We ran DFT-PBEsol on rhombohedral SrNiAuCd (R3m) (remark: without LO-TO splitting) and found that its ω_max(Γ) is 197 cm⁻¹.
We ran hybrid DFT (HSE06) on trigonal BaIrPdO6 (P312) ((0001) plane strained biaxially by -2.4%) and found that its calculated VBM–CBM gap is 1.56 eV.
When rhombohedral Pb5SSe2Te2 (R3m) is calculated with hybrid DFT (HSE06), the calculated VBM–CBM gap is 0.87 eV.
We ran HISS on tetragonal MnAlSn (I4mm) and found that its calculated E_g (direct) is 2.154 eV, its orientationally averaged effective hole mass (harmonic average) is 0.925 m_e, its G_H is 102.2 GPa, its Young's modulus E in the Hill approximation is 249.2 GPa, its C11 is 260.6 GPa and its C12 is 80.27 GPa.
When tetragonal YSi2TaO8 (I-4m2) is calculated with SG4, the orientationally averaged effective hole mass (harmonic average) is 2.439 m_e.
We ran r2SCANh on Cd3Zn3SeTe5 (P3m1) (+2% uniaxial strain along [0001]) and found that its calculated E_g (direct) is 1.184 eV.
In experiments on LuPO4 (I41/amd), the band gap is 8.27 eV (approximate value). We ran RS-DDH on xenotime-type LuPO4 and found that its calculated VBM–CBM gap is 9.19 eV.
We ran DFT-PBEsol on LiCu2AsS4 (I-42m) and found that its minimum optical phonon frequency ω_min at the Γ point (imaginary modes negative) is 72.87 cm⁻¹.
When tetragonal Hf2ZrSiO8 (I-4) is calculated with DFT (r2SCAN), the total (electronic + ionic) dielectric constant is 20.0.
When hexagonal Sc2O (P6_3mc) is calculated with DFT-PBEsol, the formation energy from the elements is -2.03 eV atom⁻¹.
When NbNi2 (Cmcm) is calculated with DFT-PBEsol (remark: without LO-TO splitting), the ω_max(Γ) is 246 cm⁻¹.
When monoclinic Sr2AlGeP (P2_1/m) is calculated with hybrid DFT (HSE06) (remark: doubtful: it includes the strain energy of another functional's geometry), the formation energy from the elements is -0.82 eV atom⁻¹.
We ran DFT (r2SCAN) on cubic LiCu3 (Pm-3m) (shear strain of +2.4% between the [110] and [001] directions) and found that its mean distance to the closest neighbouring atom is 2.514 Å, its shortest Cu–neighbor distance in the first coordination shell is 2.514 Å and its maximum distance from Cu to its first-shell neighbors is 2.557 Å.
When orthorhombic In4GaP4Bi (Imm2) is calculated with DFT-PBEsol (remark: without LO-TO splitting), the ω_max(Γ) is 318 cm⁻¹.
When rhombohedral SrMgNiGa (R3m) is calculated with DFT (r2SCAN), the lattice constant a is 4.289 Å, the unit-cell parameter c is 17.50 Å, the density is 4.294 g cm⁻³ and the mean distance to the closest neighbouring atom is 2.718 Å.
When hexagonal W4SiC2P (P-6m2) is calculated with AM05, the N(E) within ~0.2 eV of E_F is 0.548 states/eV per atom.
When cubic YbNi4Cd (F-43m) (-3% (111) biaxial strain, out-of-plane dimension fixed) is calculated with DFT-PBEsol, the minimum optical phonon frequency ω_min at the Γ point (imaginary modes negative) is 139.5 cm⁻¹.
When monoclinic Sn6Se2Te3S (C2) is calculated with DFT (LDA) (remark: doubtful: it includes the strain energy of another functional's geometry), the ΔH_mix relative to Sn3SeTe2 (Immm) and Sn3SeS2 (Immm) is 23.05 meV atom⁻¹.
When cubic HfPtNiAl (F-43m) is calculated with DFT-PBEsol, the mean atomic volume is 15.1 Å3/atom.
We ran EAM (force field) on trigonal Ti2TaW3 (P3m1) and found that its C44 is 68.73 GPa, its isotropic Poisson ratio (VRH) is 0.298, its polycrystalline P-wave velocity is 4.698 km/s, its speed of sound (shear waves, polycrystal) is 2.518 km/s and its θ_D from elastic constants is 326.1 K.
When Ba2LaTaO6 (R-3) (-1% biaxial strain in the (0001) plane) is calculated with vdW-DF2, the strain energy per atom is 2.395 meV atom⁻¹ and the average of the two in-plane principal stresses (tension taken as positive) is -2.091 GPa.
When PbTi2O5 (Pmmn) (at 4.5 GPa) is calculated with TASK, the calculated E_g (direct) is 2.882 eV.
We ran LAK on tetragonal CaRuNiSi2 (I-4m2) and found that its mean atomic volume is 16.2 Å3/atom.
We ran PET-OMAD-S (machine-learned potential) on monoclinic Cd2Hg2ZnSe5 (Cm) ((001) plane strained biaxially by -0.75%) (remark: without LO-TO splitting) and found that its ω_max(Γ) is 210 cm⁻¹.
When tetragonal NaCuInGaTe4 (I-4) is calculated with DFT-PBEsol, the B_0 is 38 GPa.
We ran rVV10 on trigonal ordered PtSe1.2Te0.8 (P3m1) and found that its minimum optical phonon frequency ω_min at the Γ point (imaginary modes negative) is 20.32 cm⁻¹.
When tetragonal WRu3Cu2 (P4/mmm) is calculated with PET-OMAD-S (machine-learned potential), the mean atomic volume is 13.2 Å3/atom.
When MgCd3S3Se (P3m1) (at 1 GPa) is calculated with vdW-DF-cx, the calculated E_g (direct) is 0.992 eV.
We ran DFT-PBEsol on rock-salt BaO (Fm-3m) and found that its mean atomic volume is 20.7 Å3/atom.
In experiments on PbO (Pbcm), a = 5.876 Å (diffraction, on the paper's own axes) and the density is 9520 kg/m³ (massicot, β). When beta-PbO (Pbcm) is calculated with r2SCAN+rVV10, the lattice constant a is 5.930 Å, the unit cell dimension b is 5.509 Å, the unit-cell parameter c is 4.706 Å, the density is 9.643 g cm⁻³, the mean distance to the closest neighbouring atom is 2.226 Å and the shortest O–neighbor distance in the first coordination shell is 2.226 Å.
We ran PET-OMat-S (machine-learned potential) on Ti2AgAl3 (Cmmm) (+1.5% biaxial strain in the (010) plane, other dimensions held) and found that its minimum optical phonon frequency ω_min at the Γ point (imaginary modes negative) is 84.98 cm⁻¹.
We ran DFT-PBEsol on tetragonal Tl2Se5 (I4/m) and found that its orientationally averaged effective hole mass (harmonic average) is 0.422 m_e, its G_H is 12.09 GPa, its Young's modulus E in the Hill approximation is 30.27 GPa, its C11 is 41.12 GPa and its C12 is 0.71 GPa.